Simulation summary

ordered ZnS0.75Te0.25 (P3m1) / PBEsol+D3 / minimum optical phonon frequency ω_min at the Γ point (imaginary modes negative): 32.08 1/cm
tetradymite-type Sb2SeTe2 (R-3m) / PET-MAD-S 1.6+D3(BJ) (machine-learned potential) (remark: without LO-TO splitting) / highest optical phonon frequency at Γ: 185 1/cm; vs lab value: highest zone-centre phonon = 168 cm⁻¹ (rhombohedral tetradymite-type, 300 K, polarised micro-Raman)
Ba2NbPbO6 (P4/mmm) / SCAN / average DOS within approximately ±0.2 eV of the Fermi level: 0.084 states/eV per atom
GaAlO3 (R32), [11-20]–[1-100] shear strain: +3% / DFT-PBEsol (remark: doubtful) / directionally averaged hole effective mass (harmonic mean): 1.686 m_0
SnHgSe2 (P-6m2) / PBE+D3(BJ) (remark: doubtful) / average DOS within approximately ±0.2 eV of the Fermi level: 0.058 states/eV per atom
Nb4CN3 (Imm2), +1.2% uniaxial strain parallel to [010] / MACE-MPA-0 (machine-learned potential) / strain energy per atom: 2.795 meV/atom / longitudinal stress in uniaxial tension (+) or compression (−): 6.726 GPa
HfZrTiSe6 (P3m1) / revPBE (remark: doubtful: it includes the strain energy of another functional's geometry) / ΔEf: -1.2 eV/atom
Ga2AsCl (Pmn21), ε_biax = +1% in the (001) plane / DFT-PBEsol (remark: without LO-TO splitting) / highest optical phonon frequency at Γ: 289 1/cm
KO3Br (R3m) / DFT-r2SCAN / directionally averaged hole effective mass (harmonic mean): 1.807 m_0
PdSe (palladium(II) selenide) (P42/m), +1% uniaxial strain parallel to [100] / DFT-PBEsol / average DOS within approximately ±0.4 eV of the Fermi level: 0.220 states/eV per atom / strain energy per atom: 0.392 meV/atom / longitudinal stress in uniaxial tension (+) or compression (−): 0.675 GPa
PbZn3Te4 (P3m1) / DFT-PBE / CBM effective mass: 0.54 m_0
Zn6S3SeTe2 (P3m1) / DFT (LDA) / calculated lowest direct bandgap: 0.221 eV
Mo4AlS8 (F-43m), -0.75% biaxial strain in the (001) plane / DFT (LDA) / maximum local spin moment: 0.000 μB
rock-salt tantalum carbide, -0.75% uniaxial strain parallel to [111] / LAK / Fermi-level density of states: 0.300 states/eV per atom / avg. Fermi velocity vF: 10.46 10⁵ m/s
YCd4PO4 (P4/mmm) / SevenNet-l3i5 (machine-learned potential) / Hill shear modulus: 29.88 GPa / Hill-averaged Young's modulus: 81.05 GPa / C11: 160.3 GPa / C12: 80.68 GPa / C13: 58.67 GPa / C33: 136.2 GPa
1T-SnSSe, ε_biax = -0.5% in the (0001) plane / r2SCAN+D3(BJ) / calculated lowest direct bandgap: 1.796 eV
Li2LaV2O7 (I4/mmm) / PBE+U / total magnetic moment per atom: 0.1 μB/atom
wurtzite Si0.5Ge0.5, -2.4% uniaxial strain parallel to [11-20] / DFT-PBEsol / average transverse strain: 0.437 %
BaCu2SnSe4 (CBTSe) (Ama2), ε_biax = -3% in the (001) plane / MACE-MPA-0 (machine-learned potential) / cell volume per atom: 26 Å3/atom; vs lab value: unstrained BaCu2SnSe4 (Ama2): volume = 26.37 Å³/atom (298 K, diffraction)
rutile tungsten dioxide, ε_biax = -2.4% in the (001) plane / PET-OMAD-S (machine-learned potential) / strain energy per atom: 22.96 meV/atom / average in-plane normal stress (+ tensile, − compressive): -13.88 GPa
CaYPS (P4/mmm), ε_biax = -2.4% in the (100) plane / MACE-MPA-0 (machine-learned potential) / strain energy per atom: 11.99 meV/atom / average in-plane normal stress (+ tensile, − compressive): -3.612 GPa
WGa3 (I4/mmm) / DFT-PBE / average DOS within approximately ±0.2 eV of the Fermi level: 0.744 states/eV per atom / avg. Fermi velocity vF: 3.464 10⁵ m/s
Ruddlesden-Popper strontium orthostannate (I4/mmm), ε_biax = +0.5% in the (001) plane / DFT-PBEsol / directionally averaged hole effective mass (harmonic mean): 1.305 m_0 / strain energy per atom: 0.398 meV/atom / average in-plane normal stress (+ tensile, − compressive): 1.081 GPa
ZrTi2N2O (I4mm), +1.5% biaxial strain in the (100) plane, other dimensions held / MACE-MPA-0 (machine-learned potential) / strain energy per atom: 7.866 meV/atom / average in-plane normal stress (+ tensile, − compressive): 7.456 GPa
AgBi2 (R-3m) / r2SCAN+rVV10 / average DOS within approximately ±0.2 eV of the Fermi level: 0.451 states/eV per atom
PbZrO3 (lead zirconate) (Amm2) / vdW-DF-cx / energy difference ΔE with respect to the Pm-3m phase: -21.55 meV/atom
Pt3Cu2Hg3 (P4mm) / PET-MAD-S 1.6 (machine-learned potential) / cell volume per atom: 17 Å3/atom
Fe3Pt4Ni5 (Pmmm), +2.4% uniaxial strain parallel to [001] / PW91 / total magnetic moment per atom: 1.1 μB/atom
PtHgIn (P3m1), ε_biax = -1.2% in the (0001) plane / DFT-r2SCAN / out-of-plane strain normal to (0001): 1.459 %
SnSi2 (P-3m1) / PET-OMAD-S (machine-learned potential) / ΔEf: 0.2 eV/atom
Cr3NbN4 (P4/mmm) / MACE-MPA-0 (machine-learned potential) / cell volume per atom: 10 Å3/atom
Bi2O2Se (bismuth oxyselenide) (I4/mmm) / DFT-PBE / calculated lowest direct bandgap: 1.333 eV